When InCo4Ge [P-6m2] is calculated with PBE, the calculated VBM–CBM gap is 0.00 eV.
We ran PBE on B20 NiSi (+3% [110] uniaxial strain, lateral dimensions fixed) and found that its calculated VBM–CBM gap is 0.00 eV. In experiments on unstrained NiSi (Pnma), the band gap is 0 eV (a metal, no gap).
When MgSi2 [R-3m] (+1.6% uniaxial deformation along [0001]) is calculated with PBEsol, the calculated VBM–CBM gap is 0.00 eV.
We ran PBEsol on GeTeO4 [Cmmm] (fixed SnTeO4 cell) and found that its calculated VBM–CBM gap is 0.23 eV.
When SnTe [R-3m] (fixed GeTe cell) is calculated with HSEsol, the calculated VBM–CBM gap is 0.00 eV. Measurements on unstrained SnTe (rock salt) find a band gap of 0.18 eV (300 K, direct).
When AlB2N3 [C2/m] (under 1 GPa) is calculated with HSE06@PBE, the calculated VBM–CBM gap is 4.44 eV.
When Mn3CrAgO8 [C2/m] is calculated with HSE06, the calculated VBM–CBM gap is 2.12 eV.
When 4H-SiC [P6_3mc] (biaxially strained by -2.4% in the (0001) plane, cell otherwise fixed) is calculated with HSE06@PBE, the calculated VBM–CBM gap is 3.03 eV. Experimentally, unstrained SiC (4H, P63mc) has a band gap of 3.1 eV (298 K).